Computed values

Crystal	Symmetry	Case	Functional	Calculated band-gap energy [eV]	lab value
rhombohedral Cl6 Os1 Tl1	R-3m	-	HSE12	2.46	-
monoclinic Ba2BiTaO6	-	uniaxially strained by +2% along [001]	HSE06	3.42	Ba2BiTaO6 (R-3): band gap 3.2 eV (film, 40 nm, optical absorption)
L21 MnCo2Ge	-	(001)-plane biaxial strain: -4.5%, cell clamped out of plane	HSE06	0.00	unstrained MnCo2Ge (L21 Heusler, Fm-3m): band gap 0 eV (metallic, no gap)
trigonal Cd3 Se5 Te1 Zn3	P3m1	-	GW (G0W0 from HSE06)	1.76	-
trigonal Mg1 Te1	P3m1	-	r2SCANh	3.58	Mg1 Te1 (phase not stated): band gap 3.49 eV
hexagonal B1 Hf1 S1 Ti1	P63mc	-	HSEsol+SOC	0.00	-
orthorhombic Ag2 F5 O1 P1	Imm2	-	evGW0@r2SCAN	5.59	-
RbTe	Pbam	-	HSE06	1.63	-
Y2ZnNi3	R-3m	-	HISS+SOC	0.00	-
rhombohedral Cd1 S1 Se3 Sn3	R3m	-	mBEEF	0.51	-
BeTe	F-43m	+4.5% shear strain between [110] and [001]	HSE06	2.47	unstrained BeTe (F-43m): band gap 2.8 eV
hexagonal As1 In1 N2 Ti4	P-6m2	-	HSE06	0.00	-
AlSbO2	C2/m	-	HSE06	0.00	-
tetragonal Cr1 Lu1 O1 Y2	P4/mmm	under 15 GPa	HSE06	0.00	-
chalcopyrite-type ZnGeP2	-	biaxially strained by +3.6% in the (001) plane	HSE06	1.61	unstrained ZnGeP2 (chalcopyrite, I-42d): band gap 2.2 eV (298 K)
tetragonal Mo1 O6 Y2	I-42m	-	TM	3.53	-
tetragonal ordered HfSi0.5Ge0.5O4	I-4m2	-	mBEEF	5.75	-
Ca6Ni2PdIn3	Cmmm	-	PBEsol+DMFT	0.00	-
hexagonal Si1 Zn1 Zr1	P-6m2	-	HSE06	0.00	-
tetragonal C2 Sr1	P42/mnm	-	HSE06	3.22	-
orthorhombic Al3 As1 N1 P1	Imm2	(001)-plane biaxial strain: -3%, cell clamped out of plane	r²SCAN	0.53	-
CdHg5Te6	P3m1	-1.6% uniaxial strain along [0001]	LDA	0.00	-
monoclinic Mo2 Re1 S1 Se5	Cm	-	r2SCAN+rVV10	0.00	-
Co5NiPt3	P31m	-	PBEsol	0.00	-
rhombohedral Hg1 Pb1 Se2	R3m	-	B1WC	1.34	-
trigonal Ag1 Al1 Se2	P3m1	uniaxially strained by +0.75% along [1-100]	PBE0	2.56	unstrained Ag1 Al1 Se2 (chalcopyrite, I-42d): band gap 2.55 eV
Li2TiO3	Cmmm	-	SCAN0	4.82	-
LaO	Fddd	-	LDA	0.00	LaO (NaCl type, Fm-3m): band gap 0 eV (metallic, no gap)
2H-WS2	P63/mmc	biaxially strained by +2% in the (0001) plane	DD-r2SCANH	1.21	unstrained WS2 (2H, P63/mmc): band gap 1.35 eV (single crystal, 300 K, indirect, optical absorption)
Tl2PdF3Br	Amm2	-	HSE06	2.94	-
trigonal Mg1 Pb2 S3	P-3m1	-	LDA	0.19	-
Ca	Im-3m	-	r²SCAN	0.00	Ca (phase not stated): band gap 0 eV (metallic, no gap)